Computed values

Crystal, Symmetry, System, Method, Remark, Result, experiment
Ni4Sn2Sr, I4/mcm, r2SCAN structure, LAK + Boltzmann transport with a constant mean free path, the same calculation in r2SCAN missed its lab check, low-field Hall coefficient R_0 for H ∥ a at T = 295 K -0.572 ×10⁻¹⁰ m³/C; initial slope dρ_H/dB of the ordinary Hall resistivity at 295 K for B ∥ c (negative if electron-like) -2.06 ×10⁻¹⁰ m³/C; direction-averaged initial slope dρ_H/dB of the ordinary Hall resistivity at 295 K (negative if electron-like) -1.07 ×10⁻¹⁰ m³/C, -
amorphous oxide of In and Zn in the atomic ratio 1:5, -, "Zn atom (with a share of the trapped electrons; neighbours O at 2.01, 2.05 and 2.21 Å; nearest metal Zn at 2.68 Å; 2.54 Å from the defect) at interstitial H (charge -1; as a hydroxyl; nearest metals In at 2.3 Å, Zn at 2.4 Å, Zn at 2.5 Å, Zn at 2.5 Å and Zn at 2.6 Å)", HSE06 on r2SCAN geometries, "such values missed their lab check; a learned potential made the glass; metals trap two of the electrons, and in HSE06 such forms are almost never as stable as charge +1", ⁶⁷Zn quadrupole coupling constant (C_Q) 21.0 MHz; electric field gradient asymmetry parameter 0.27, -
"methylated amorphous SiO2 (a model of SiOCH), with 2.8 Si-CH3 and 1.4 OH per nm²", -, "reaction O-H* + SiMe2(nBu)(NMe2) → O-SiMe2(nBu)* + HNMe2 (SiMe2(nBu)(NMe2) = butyl(dimethylamino)dimethylsilane), 1.45 nm² cell, gas at 10 Pa", transition-state theory on r2SCAN+rVV10, this method missed its lab check on sticking probabilities; one patch of a glass that a learned potential made; the slab may have a lower form, "log10 of the site-normalised net rate (s⁻¹) at 150 °C, parallel reactions not considered 0.1; log10 of the site-normalised net rate (s⁻¹) at 250 °C, parallel reactions not considered -0.7; log10 of the site-normalised net rate (s⁻¹) at 350 °C, parallel reactions not considered -1.2; log10 of the site-normalised net rate (s⁻¹) at 450 °C, parallel reactions not considered -1.5", -
"Si3N4 (amorphous, 4.3 F and 4.3 NH per nm² of surface)", -, "aniline adsorbed, 1.16 nm² cell, gas at 10 Pa", transition-state theory on r2SCAN+rVV10, not checked against measurements; one patch of a glass that a learned potential made; the slab has a lower form, "log10(θ) at adsorption-desorption equilibrium for the intact molecule, 250 °C, reactions ignored -6.4", -
hydroxylated α-Al2O3(0001) (15.3 bridging OH/nm²), -, "ordered monolayer of the aminosilane C12H29NSi (O-H* + R-SiMe2(NMe2) → O-SiMe2R* + HNMe2, R = octyl), 2.56 molecules per nm², 2 per cell", optB88-vdW on rev-vdW-DF2 geometries, this kind of calculation missed its lab check; such changes were mostly too negative, "vacuum level shift ΔE_vac on coating, excluding band bending 0.33 eV", -
NaCl-type yttrium monoselenide, -, -, r²SCAN, the lattice has imaginary phonons at 295 K in one or more functionals, a-axis lattice constant 5.760 Å, a = 5.711 Å
monoclinic HfO2, P21/c, "Ti on Hf's site next to a vacancy of O, charge -2, spin 1, on the O site with 4 Hf at a mean 2.20 Å, about C1 symmetry, nucleus: Hf with 7 O at 2.07 to 2.26 Å, 3.39 Å from the atom with the most spin", DD-PBE0 on HSE06 geometries, -, ∫(ρ↑ − ρ↓) dV over the atom's Voronoi cell 0.011 electrons, -
3R-MoS2, R3m, interstitial Ni, r2SCAN+rVV10, -, Bader charge on Ni for defect charge state q = +1 0.53 e; Bader charge on Ni for defect charge state q = 0 0.42 e, -